First-principles data

Nd1 Ni1 Ru1 (Imma); DFT-r2SCAN; heat of formation -0.2 eV atom⁻¹
cubic SrTiO3 (Pm-3m); DFT-r2SCAN; atomic volume 12 Å³ per atom; vs observed: volume 11.91 Å³/atom (diffraction)
Cs1 Cu3 Lu2 Se5 (Cmcm); DFT-r2SCAN; atomic volume 23 Å³ per atom; vs observed: volume 23.17 Å³/atom (diffraction)
In1 Si1 Te3 (P-31m), F in an interstitial position (F_i); the study of a defect (r2SCAN+rVV10, against HSE06's band edges); E_f(defect) at E_F = (E_V + E_C)/2 for the most favorable chemical potentials 1.42 eV; formation energy of the interstitial with the Fermi level at midgap, referenced to the pure element -2.72 eV
vacancy-ordered double perovskite cesium hexabromostannate; DFT-r2SCAN; D_calc 4.33 g/cm³; E_hull (compound itself excluded from the hull) -74 meV per atom; cohesive energy of the solid 2.85 eV atom⁻¹
Mn1 Na2 O8 Sr1 V2 (P21/c); r2SCAN+U; modulus of elasticity in shear 37 GPa; Young's modulus 95 GPa
Cd1 Nb2 O9 Pb3 (Cm); DD-r2SCANH with spin-orbit coupling; excess of the smallest direct bandgap over the fundamental bandgap at the DD-r2SCANH level 0.02 eV
S1 Te3 Zn4 (P-43m); DD-r2SCANH with spin-orbit coupling; computed energy band gap 2.0 eV